First-principles data

Si₂CGe [Pmm2] | DFT (PBEsol) (remark: doubtful: the k-mesh, or the interpolation on it, may be too coarse) | lattice parameter a 3.363 Å | length of lattice vector b 3.569 Å | lattice parameter c 5.120 Å | distance from germanium to the closest atom in its first coordination shell 2.081 Å | first-shell Ge bond distance (max.) 2.338 Å
HfV₃P₂ [I4mm], +1.5% biaxial strain in the (110) plane | DFT (r2SCAN) | lattice parameter a 3.567 Å | lattice parameter c 13.47 Å | theoretical density 7.623 g/cm3 | average nearest-neighbour interatomic distance 2.517 Å | distance from hafnium to the closest atom in its first coordination shell 2.544 Å | first-shell Hf bond distance (max.) 2.631 Å
Ga₂AlP₃ [I-4m2], -0.75% biaxial strain in the (001) plane | DFT (r2SCAN) | lattice parameter a 3.831 Å | lattice parameter c 16.47 Å | theoretical density 3.563 g/cm3 | average nearest-neighbour interatomic distance 2.356 Å | distance from phosphorus to the closest atom in its first coordination shell 2.355 Å | first-shell P bond distance (max.) 2.358 Å
BiGaTeO₆ [P312] | DFT (r2SCAN) | lattice parameter a 5.163 Å | lattice parameter c 5.009 Å | theoretical density 7.212 g/cm3 | average nearest-neighbour interatomic distance 1.987 Å; vs measured: a = 5.107, c = 4.932 Å (single crystal)
YIrInGa₄ [P4/mmm] | DFT (r2SCAN) | lattice parameter a 4.409 Å | lattice parameter c 6.836 Å | theoretical density 8.433 g/cm3 | average nearest-neighbour interatomic distance 2.703 Å
MgCd₄SSe₄ [Imm2] | DFT (r2SCAN) | lattice parameter a 4.276 Å | length of lattice vector b 4.285 Å | lattice parameter c 30.07 Å | theoretical density 4.955 g/cm3 | average nearest-neighbour interatomic distance 2.599 Å
MgCdSn2P2As2 [P1], +3% uniaxial strain along [100] | hybrid DFT (HSE06) | lattice parameter a 6.199 Å | length of lattice vector b 5.962 Å | lattice parameter c 7.198 Å | theoretical density 4.540 g/cm3 | average nearest-neighbour interatomic distance 2.560 Å | distance from cadmium to the closest atom in its first coordination shell 2.591 Å
Hf₂N₂O [C2/m] | hybrid DFT (HSE06) | lattice parameter a 10.46 Å | length of lattice vector b 4.241 Å | lattice parameter c 6.772 Å | theoretical density 9.837 g/cm3 | average nearest-neighbour interatomic distance 2.083 Å | angle β between the conventional lattice vectors a and c 115.7 degrees
SnBr₂I₂ [C2/c] | r2SCAN+D3(BJ) | lattice parameter a 13.39 Å | length of lattice vector b 6.015 Å | lattice parameter c 11.49 Å | theoretical density 4.258 g/cm3 | average nearest-neighbour interatomic distance 2.553 Å | angle β between the conventional lattice vectors a and c 116.2 degrees; vs measured: SnBr2I2 (phase not stated): density 3.63 g/cm³
InAlN2 [P3m1] | DFT (r2SCAN) | lattice parameter a 3.309 Å | lattice parameter c 5.456 Å | theoretical density 5.450 g/cm3 | average nearest-neighbour interatomic distance 1.951 Å | distance from aluminum to the closest atom in its first coordination shell 1.859 Å | first-shell Al bond distance (max.) 1.987 Å
Mg₃Zn₂O₅ [R-3m], at 4 GPa | DFT (r2SCAN) | lattice parameter a 2.972 Å | lattice parameter c 36.28 Å | theoretical density 5.091 g/cm3 | average nearest-neighbour interatomic distance 2.089 Å | distance from magnesium to the closest atom in its first coordination shell 2.077 Å | first-shell Mg bond distance (max.) 2.093 Å
half-Heusler HfCoBi | DFT (r2SCAN) | lattice parameter a 6.151 Å | theoretical density 12.74 g/cm3 | average nearest-neighbour interatomic distance 2.663 Å
Sn₂PtS₄Se₂ [C2/m], +0.5% biaxial strain in the (100) plane | r2SCAN+D3(BJ) | lattice parameter a 12.99 Å | length of lattice vector b 3.702 Å | lattice parameter c 8.893 Å | theoretical density 5.797 g/cm3 | average nearest-neighbour interatomic distance 2.483 Å | distance from sulfur to the closest atom in its first coordination shell 2.386 Å
Ti₃Ta₃Si₄ [Amm2] | DFT (r2SCAN) | lattice parameter a 3.439 Å | length of lattice vector b 9.413 Å | lattice parameter c 9.458 Å | theoretical density 8.664 g/cm3 | average nearest-neighbour interatomic distance 2.502 Å
NbMoVCrC₂ [P4mm] | DFT (r2SCAN) | lattice parameter a 3.109 Å | lattice parameter c 7.134 Å | theoretical density 7.603 g/cm3 | average nearest-neighbour interatomic distance 2.018 Å
Cs₂GeCl₅I [I4mm] | DFT (r2SCAN) | lattice parameter a 7.706 Å | lattice parameter c 10.10 Å | theoretical density 3.558 g/cm3 | average nearest-neighbour interatomic distance 2.679 Å | distance from chlorine to the closest atom in its first coordination shell 2.293 Å | first-shell Cl bond distance (max.) 2.331 Å
Fe [Fm-3m] | DFT (r2SCAN) (remark: doubtful) | lattice parameter a 3.413 Å | theoretical density 9.333 g/cm3 | average nearest-neighbour interatomic distance 2.413 Å | mean Fe–neighbor distance (12 nearest neighbors) 2.413 Å; vs measured: a = 3.59 Å (fcc, metastable fcc phase); Fe (cubic): density 7.86 g/cm³ (293 K)
ScRuIn [I4mm] | DFT (PBEsol) | lattice parameter a 3.341 Å | lattice parameter c 9.488 Å | theoretical density 8.181 g/cm3 | average nearest-neighbour interatomic distance 2.756 Å | mean Ru–neighbor distance (14 nearest neighbors) 3.010 Å
SrLa₂CSn [P4/mmm] | DFT (r2SCAN) | lattice parameter a 5.210 Å | lattice parameter c 5.344 Å | theoretical density 5.680 g/cm3 | average nearest-neighbour interatomic distance 2.834 Å | mean Sr–neighbor distance (2 nearest neighbors) 2.672 Å
In₂PAs [P3m1] | DFT (r2SCAN) | lattice parameter a 4.238 Å | lattice parameter c 6.967 Å | theoretical density 5.141 g/cm3 | average nearest-neighbour interatomic distance 2.583 Å
La₂Te₂S [R-3m] | r2SCAN+D3(BJ) | lattice parameter a 4.486 Å | lattice parameter c 30.56 Å | theoretical density 5.285 g/cm3 | average nearest-neighbour interatomic distance 3.097 Å | mean Te–neighbor distance (3 nearest neighbors) 3.089 Å
Hf₂VMo₂ [R-3m], +2.4% uniaxial strain along [11-20] | DFT (r2SCAN) | lattice parameter a 4.626 Å | lattice parameter c 13.89 Å | theoretical density 11.40 g/cm3 | average nearest-neighbour interatomic distance 2.684 Å | distance from vanadium to the closest atom in its first coordination shell 2.797 Å | first-shell V bond distance (max.) 3.196 Å
indium [I4/mmm], +1.6% uniaxial strain along [110] | DFT (r2SCAN) | lattice parameter a 3.229 Å | lattice parameter c 5.066 Å | theoretical density 7.219 g/cm3 | average nearest-neighbour interatomic distance 3.229 Å | distance from indium to the closest atom in its first coordination shell 3.229 Å | first-shell In bond distance (max.) 3.425 Å; vs measured: unstrained In (A6, I4/mmm): a = 3.25, c = 4.95 Å (body-centred tetragonal cell); unstrained In (face-centred tetragonal, I4/mmm): density 7.31 g/cm³ (293 K)
AlBAs₂ [R3m], at 10 GPa | DFT (r2SCAN) | lattice parameter a 3.572 Å | lattice parameter c 36.14 Å | theoretical density 4.681 g/cm3 | average nearest-neighbour interatomic distance 2.145 Å | distance from aluminum to the closest atom in its first coordination shell 2.294 Å | first-shell Al bond distance (max.) 2.388 Å
Cd₂Zn₃O₅ [R3m] | DFT (r2SCAN) | lattice parameter a 3.328 Å | lattice parameter c 42.02 Å | theoretical density 6.192 g/cm3 | average nearest-neighbour interatomic distance 1.999 Å
Sn₃Ge₅ [P-4m2], -0.75% biaxial strain in the (110) plane | DFT (r2SCAN) | lattice parameter a 4.251 Å | lattice parameter c 11.97 Å | theoretical density 5.522 g/cm3 | average nearest-neighbour interatomic distance 2.586 Å | distance from germanium to the closest atom in its first coordination shell 2.517 Å | first-shell Ge bond distance (max.) 2.631 Å
HZO [Cmmm] | DFT (r2SCAN) | lattice parameter a 6.842 Å | length of lattice vector b 6.858 Å | lattice parameter c 3.233 Å | theoretical density 7.306 g/cm3 | average nearest-neighbour interatomic distance 2.085 Å | distance from hafnium to the closest atom in its first coordination shell 2.077 Å
Cu₄ZnAl [C2/m], -0.75% biaxial strain in the (100) plane | DFT (PBEsol) | lattice parameter a 8.330 Å | length of lattice vector b 3.452 Å | lattice parameter c 5.291 Å | theoretical density 7.983 g/cm3 | average nearest-neighbour interatomic distance 2.535 Å | distance from zinc to the closest atom in its first coordination shell 2.539 Å
InGaS₂ [R3m], -1% biaxial strain in the (0001) plane | r2SCAN+D3(BJ) | lattice parameter a 3.675 Å | lattice parameter c 24.11 Å | theoretical density 4.393 g/cm3 | average nearest-neighbour interatomic distance 2.418 Å | distance from gallium to the closest atom in its first coordination shell 2.356 Å | first-shell Ga bond distance (max.) 2.615 Å
K2NiF4-type strontium orthotitanate | DFT (r2SCAN) | lattice parameter a 3.894 Å | lattice parameter c 12.61 Å | theoretical density 4.985 g/cm3 | average nearest-neighbour interatomic distance 2.113 Å | distance from titanium to the closest atom in its first coordination shell 1.947 Å | first-shell Ti bond distance (max.) 1.991 Å; vs measured: a = 3.886, c = 12.597 Å (K2NiF4 type), density 4.7 g/cm³
InMnGaF₆ [P312], +1.5% biaxial strain in the (0001) plane | hybrid DFT (HSE06) | lattice parameter a 5.545 Å | theoretical density 3.761 g/cm3 | first-shell F bond distance (max.) 2.146 Å | (0001) out-of-plane strain -1.767 %
BaCF [C2/m], -1.2% biaxial strain in the (001) plane | DFT (r2SCAN) | lattice parameter a 7.622 Å | length of lattice vector b 4.330 Å | lattice parameter c 7.753 Å | theoretical density 4.384 g/cm3 | average nearest-neighbour interatomic distance 2.196 Å | distance from barium to the closest atom in its first coordination shell 2.667 Å